silver chromium diselenide (R3m) was studied in DFT-HSE06, where its theoretical smallest direct band-gap energy E$_{g}$,dir equals 1.93 eV. When AgCrSe2 (R3m) is measured, the smallest direct gap is 0.84 eV (film, 100 nm, optical absorption edge). MoSc (Pm$\bar{3}$m) was studied in DFT-r2SCAN, where its ΔE$_{f}$ equals 0.43 eV atom⁻¹. Bi$_{16}$O$_{48}$Sc$_{15}$Tl (R3) was studied in DFT-r2SCAN, where its theoretical SOC-corrected band gap equals 2.89 eV. Within DFT-r2SCAN, Hf$_{2}$N$_{3}$Y (P6$_{3}$/mmc) is found to have a net magnetic moment μ of 0.00 μB/atom. Within r²SCAN+rVV10, CuGe$_{3}$Sc$_{3}$ (C2/m) is found to have a net magnetic moment μ of 0.00 μB/atom. Pd$_{9}$Si$_{2}$ (Pnma) was studied in DFT-r2SCAN, where its ΔE$_{f}$ equals -0.45 eV atom⁻¹. Within r²SCAN+rVV10, Cd$_{7}$CrCu$_{16}$S$_{16}$Sn$_{8}$Te$_{16}$ (Fmm2) is found to have a V/N of 24.9 Å³/atom. Within DFT-r2SCAN, an interstitial F atom in B$_{2}$Rh$_{2}$Sr (Fddd) is found to have an interstitial fluorine binding energy of 1.93 eV, an effective volume of one added fluorine atom of 7.3 Å³ and a Δμ$_{tot}$ of the cell upon incorporation of a single F atom of 0.00 μB.